Computed values

compound  symmetry  system  observed  method  remark  result
cubic Ti2SrBaO6  Fm-3m, cubic  r²SCAN-relaxed geometry  Ti2SrBaO6 (alloy, Pm-3m): smallest direct gap = 3.96 eV (film, optical transmittance)  DD-RSH-CAM with spin-orbit coupling  -  calculated min. direct gap 4.12 eV
CrC6O6  Pnma  -  volume = 14.88 Å³/atom (11 K, diffraction)  HSE06+D3  D3 may have made this false  cell volume per atom 15.1 Å³/atom
hexagonal InSc3  P6_3/mmc, hexagonal  -  -  r2SCAN  -  E_form -0.38 eV per atom
AlTi3C2 MAX phase  -  -  -  LDA  -  cell volume per atom 12.1 Å³/atom
tetragonal spinel NbZnLiO4  -  -  volume = 11.09 Å³/atom (diffraction)  r²SCAN+rVV10  -  cell volume per atom 10.9 Å³/atom
orthorhombic CuY2BaO5  Pnma, orthorhombic  -  static permittivity = 8.3 (ceramic, microwave frequency, CIP sample)  revPBE+D3  -  static relative permittivity 20.8
tetragonal Na3SbS4  P-421c  -  a = 7.163, c = 7.295 Å (tetragonal, synchrotron powder XRD)  RPBE  -  lattice parameter a 7.406 Å; c 7.610 Å
tetragonal Au2Y  I4/mmm, tetragonal  -  a = 3.691, c = 8.959 Å (MoSi2 type)  PBEsol  -  lattice parameter a 3.683 Å; c 8.938 Å